Formula & Symmetry & Case & Method & Remark & V/N [Å³/atom] & expt. \\
\hline
Rb$_4$HfO$_4$ & I-42m & - & SevenNet-0+D3(BJ) (machine-learned potential) & - & 29.1 & - \\
Bi2Te3-type In$_2$Te$_3$ & R-3m & uniaxial strain ∥ [11-20]: +2.25% & r2SCAN+D3(BJ) & - & 31.1 & unstrained In2Te3 (F-43m): volume 35.18 Å³/atom (diffraction) \\
MgCu$_2$SiS$_2$Se$_2$ & C2 & - & MS0 & - & 20.1 & - \\
ordered In$_{0.625}$Al$_{0.375}$P$_{0.5}$Sb$_{0.5}$ & R3m & - & PBEsol & - & 27.8 & - \\
HfCuPb & Pnma & (100)-plane biaxial strain: +2% & r2SCAN & - & 19.8 & - \\
Ti$_2$Nb$_2$RuAl$_7$ & Imm2 & - & r2SCAN & - & 15.6 & - \\
ordered Cs$_2$Rb$_{0.5}$K$_{0.5}$P & P-62m & - & PBEsol & - & 40.9 & - \\
SrB$_2$O$_3$F$_2$ & P31m & - & rev-vdW-DF2 & - & 9.9 & - \\
ordered Cd$_{0.8}$Hg$_{0.2}$S$_{0.8}$Te$_{0.2}$ & Cm & (001)-plane biaxial strain: -1.6% & SevenNet-0+D3(BJ) (machine-learned potential) & - & 26.7 & - \\
Nb$_2$W$_5$ & R-3m & - & PBEsol & - & 16.1 & - \\
HgCd5S4Te2 & P3m1 & - & r2SCAN & - & 28.6 & - \\
rock salt InAs & - & under 3 GPa pressure & MS1 & - & 22.0 & InAs (F-43m) at ambient pressure: volume 27.79 Å³/atom (diffraction) \\
Sr$_2$FeMoSe$_6$ & Fm-3m & - & PET-OMat-S (machine-learned potential) & - & 24.7 & - \\
Ni$_{12}$Ag$_3$Sn & P4/mmm & - & r2SCAN & doubtful & 12.3 & - \\
ordered Hf$_{0.5}$Zr$_{0.5}$Se$_{1.75}$Te$_{0.25}$ & Cm & uniaxial strain ∥ [001]: -1% & rVV10 & - & 26.5 & - \\
PdPtAgZn & I4/mmm & - & AM05 & - & 14.7 & - \\
NbAu$_2$ & P6/mmm & (0001)-plane biaxial strain: +3% & PET-OMAD-S (machine-learned potential) & - & 17.6 & unstrained NbAu2 (P6/mmm): volume 16.89 Å³/atom (diffraction) \\
ZnGeSe$_3$ & R-3 & - & HSE06 & - & 24.4 & - \\
LaScOTe2 & P4/nmm & - & MACE-MPA-0 (machine-learned potential) & - & 26.0 & - \\
Ga2B2N3P & R3m & - & PET-OMAD-S (machine-learned potential) & - & 10.1 & - \\
B$_2$PAs & I-42d & - & GFN1-xTB (tight binding) & - & 12.5 & - \\
ordered In$_{0.875}$Ga$_{0.125}$Se$_{0.625}$S$_{0.375}$ & P3m1 & under 4.5 GPa pressure & rVV10 & - & 25.9 & - \\
Hf₃SSeTe₄ & No. 156 & - & r2SCAN+D3(BJ) & - & 28.3 & - \\
MnGe$_2$ & I4/mcm & - & PBEsol & - & 14.1 & - \\